Computed values

La2(CN2)3 (No. 15); r2SCAN, harmonic; r2SCAN wavenumber of the lowest Γ-point optical phonon (negative when imaginary): 45 cm⁻¹; highest Γ-point phonon frequency without LO-TO splitting (r2SCAN): 2083 cm⁻¹; r2SCAN minimum phonon frequency ω_min over cell-doubling modes (< 0 if imaginary): 30 cm⁻¹; frequency of the leading phonon instability in r²SCAN (negative, 0 if no mode is unstable): 0 cm⁻¹; maximum phonon frequency (r2SCAN): 2117 cm⁻¹; r2SCAN phonon frequency averaged over all modes: 562 cm⁻¹; vs experimental value: highest zone-centre phonon 2029 cm⁻¹ (powder, FT-IR in KBr pellet)
BaSr7Ti8O24 (Pm-3m); r2SCAN, harmonic; r2SCAN wavenumber of the lowest Γ-point optical phonon (negative when imaginary): -107 cm⁻¹; highest Γ-point phonon frequency without LO-TO splitting (r2SCAN): 830 cm⁻¹; r2SCAN minimum phonon frequency ω_min over cell-doubling modes (< 0 if imaginary): -58 cm⁻¹; frequency of the leading phonon instability in r²SCAN (negative, 0 if no mode is unstable): -107 cm⁻¹; maximum phonon frequency (r2SCAN): 830 cm⁻¹